Calculated properties

Crystal	Symmetry	Case	Method	Remark	Result	lab value
Bi₂Mo₃O₁₂	P2₁/c	r²SCAN-relaxed geometry	TASK	-	calculated electronic band gap 3.3 eV	band gap = 2.88 eV
theta-CuAl2	I4/mcm	-	DFT (PBE)	-	isotropic shear modulus 38.6 GPa; E (polycrystalline average) 103 GPa; isotropic Poisson's ratio 0.329; elastic constant C11 172 GPa; elastic constant C12 72.9 GPa; elastic constant C13 59.9 GPa	shear modulus = 41.4 GPa (4.2 K, ultrasonic pulse-echo), Young's modulus = 110 GPa, Poisson's ratio = 0.34 (4.2 K, ultrasonic pulse-echo)
rhombohedral Bi	-	-	BLYP	-	elastic constant C33 8.5 GPa; elastic constant C44 2.4 GPa; elastic constant C66 16.3 GPa	C33 = 38.2 GPa (single crystal, 298 K, adiabatic), C44 = 11.23 GPa (single crystal, 298 K, adiabatic), C66 = 17.65 GPa (trigonal, single crystal)
CaNb2O6	Pbcn	-	AM05	-	lattice constant a 14.977 angstrom; b 5.825 angstrom; unit-cell parameter c 5.197 angstrom	a = 14.926, b = 5.752, c = 5.204 Å (diffraction, on the paper's own axes)
YbAgGe	P6̄2m	-	OFR2	-	V/N 20 Å³/atom	volume = 19.81 Å³/atom (diffraction)
orthorhombic LaInO₃	Pnma	-	vdW-DF-cx	-	formation enthalpy -2.6 eV per atom	-
LaCuOSe	P4/nmm	r²SCAN-relaxed geometry	TASK	-	calculated minimum direct band gap 2.33 eV	band gap = 2.8 eV (ZrCuSiAs type)
orthorhombic YbFeO₃	-	-	r2SCAN, corrected for spin-orbit coupling	-	formation enthalpy -2.6 eV per atom	-
beta-GaS	P63/mmc	-	r2SCAN0	-	calculated minimum direct band gap 3.88 eV	smallest direct gap = 3.05 eV (hexagonal)
BaGd₂ZnO₅	Pnma	-	B3LYP	in its own antiferromagnetic order	net magnetization 0.0 μB per atom	-
Rh₂Si	Pnma	-	PET-OMATPES (a learned potential that was trained on r2SCAN), at its own relaxed structure and not DFT's	-	V/N 13 Å³/atom	-
defect chalcopyrite HgGa₂S₄	-	-	r2SCAN+D3	-	lattice constant a 5.547 angstrom; unit-cell parameter c 10.188 angstrom	a = 5.49 Å
Ti2CS	P63/mmc	-	vdW-DF3-opt2	-	lattice constant a 3.184 angstrom; unit-cell parameter c 11.201 angstrom	a = 3.208, c = 11.21 Å (powder, 298 K, synchrotron X-ray diffraction)
KEuSiS₄	P2₁	-	PBE0	-	formation enthalpy -1.4 eV per atom	-
monoclinic Cu₂GeS₃	-	-	PBE0	-	formation enthalpy -0.4 eV per atom	formation enthalpy = -213.7 kJ/mol (298 K, EMF with Cu4RbCl3I2 solid electrolyte)
Ca₁₀Ge₁₆B₆O₅₁	Pba2	-	PBE+D3	-	V/N 12 Å³/atom	-